formula; space group; case; theory; remark; result; experimental value
GdCu; Pm-3m; -; GGA-PBEsol; -; "density 8.947 g/cm³; mean distance to the nearest neighbour 2.986 Å; lattice constant a 3.448 Å; mean distance from the Cu site to its 8 nearest neighbours 2.986 Å"; a = 3.501 Å (CsCl type, 298 K)
antifluorite Li2Te; Fm-3m; -4.5% uniaxial strain along [001], other dimensions held; GGA-PBEsol; -; "lowest optical phonon at the zone centre (negative if imaginary) 274.9 cm⁻¹; mean electronic relative permittivity 5.195; long-wavelength refractive index (mean over directions) 2.279; birefringence (extraordinary less ordinary index) -0.022"; -
intermetallic CoCu; Pmm2; -; PET-OMat-S (machine-learned potential); -; volume 11.3 Å³/atom; -
Zr₅NiSb₃ (zirconium nickel antimonide); P6₃/mcm; -; GGA-PBE; -; volume 20.8 Å³/atom; -
Li₂VNbO₆ (lithium vanadium niobium oxide); P4/m; fixed Li₂TaNbO₆ cell; GGA-PBEsol; doubtful; mean electron mass 0.46 m_e; -
AlBN₂; R3; -; r2SCAN+rVV10; -; calculated smallest direct gap 2.640 eV; -
Zr2V12GaPb11; P-6m2; -; GGA-PBE; -; calculated gap between filled and empty bands at the mesh's k-points, which can be wider than the band gap (0 if under 0.1 eV) 0.00 eV; -
ordered CdS₀.₅Se₀.₅; R-3m; -; DFT-LDA; doubtful: it includes the strain energy of another functional's geometry; energy of formation -0.51 eV/atom; -
Cd₃Cu₄O₇ (cadmium copper oxide); Imm2; -; r²SCAN; -; volume 11.6 Å³/atom; -
ordered Ta₀.₂₅Nb₀.₇₅S₂; P2/m; -; GGA-PBE; -; volume 19.7 Å³/atom; -
ScFeCo2; R-3m; -; GGA-PBE; -; largest spin moment on one atom 2.530 μB; -
cubic ReO₃; -; at 10 GPa; optB88-vdW; -; volume 12.8 Å³/atom; ReO3 (Pm-3m) at ambient pressure: volume 13.02 Å³/atom (diffraction)
Mo₂Nb₂S₇Se; P3m1; -; optB88-vdW; doubtful; density of states within about 0.4 eV of the Fermi level 0.369 states/eV per atom; -
cubic LaAlO₃; -; fixed YAlO₃ cell; MACE-MPA-0 (machine-learned potential); -; bulk modulus 267 GPa; unstrained LaAlO3 (R-3c): bulk modulus 195.8 GPa (average of Carpenter et al.'s measured elastic constants)
intermetallic Au₉InSn₂; P2; +2.4% (001) biaxial strain; WC; -; density of states within about 0.4 eV of the Fermi level 0.324 states/eV per atom; -
Pb2SrCaTi4O12; I4/mmm; -; PBE+U; doubtful; mean electron mass 0.66 m_e; -
In3GaAlP5; Imm2; -; LAK; -; mean electron mass 0.19 m_e; -
Na₂Be₃S₄ (sodium beryllium sulfide); P-6m2; -; rSCAN; -; mean electron mass 0.54 m_e; -
CdGa₂O₄ (cadmium gallium oxide); Cc; -; HSE06@PBE; -; calculated smallest direct gap 2.708 eV; CdGa2O4 (Fd-3m): band gap 3.5 eV (powder, diffuse reflectance)
GaAl₂BN₄; Pmm2; -; GGA-PBEsol; -; "lowest optical phonon at the zone centre (negative if imaginary) 171.3 cm⁻¹; mean electronic relative permittivity 5.027; long-wavelength refractive index (mean over directions) 2.242"; -
La₂NiZnSb₄ (lanthanum nickel zinc antimonide); P-4m2; (110) in-plane biaxial strain of -2.4%, no out-of-plane cell relaxation; revTPSS; -; density of states within about 0.2 eV of the Fermi level 0.292 states/eV per atom; -
intermetallic Cd₃Cu₅; Pmm2; -; PBE+D3(BJ); -; density of states within about 0.2 eV of the Fermi level 0.324 states/eV per atom; -
GaIn2AlO6; R3; -; GGA-PBE; doubtful: it includes the strain energy of another functional's geometry; energy of formation -1.88 eV/atom; -
Ti₂CN; R-3m; -; LAK; doubtful: it includes the strain energy of another functional's geometry; energy relative to the P-3m1 order -24.08 meV/atom; -
TiSiC₂; R3m; fixed HfSiC₂ cell; PBE0; -; calculated band gap 2.65 eV; -
Re₂Co₂₁B₆ (rhenium cobalt boride); Fm-3m; -; GGA-PBE; -; net moment 0.64 μB/atom; -
Cd5ZnS2Se4; P3m1; -; PET-OMat-S (machine-learned potential); -; volume 27.6 Å³/atom; -
rock-salt TaC; Fm-3m; -; SCAN; -; "density of states at the Fermi level 0.303 states/eV per atom; mean Fermi velocity 10.10 10⁵ m/s"; -
Hg₃Sb (mercury antimonide); Pmmm; at 8 GPa; PET-OMat-S (machine-learned potential); doubtful: it relaxed to a cell whose proportions differ from the given one's by over 8%; volume 22.9 Å³/atom; -
Al₅InGa₂Sb₂As₆; Pm; +2% axial strain along [010] at fixed cross-section; GGA-PBEsol; -; "mean distance to the nearest neighbour 2.503 Å; shortest distance from In to its first shell of neighbours 2.620 Å; longest distance from In to its first shell of neighbours 2.790 Å"; -
orthorhombic ZnSiN2; Pna21; -; GGA-PBEsol; -; calculated smallest direct gap 3.432 eV; -
InLiTe (indium lithium telluride); Pnma; -; GGA-PBEsol; -; "density 5.353 g/cm³; mean distance to the nearest neighbour 2.899 Å; lattice constant a 8.962 Å; lattice constant b 4.615 Å; lattice constant c 7.480 Å; mean distance from the In site to its 16 nearest neighbours 3.650 Å"; -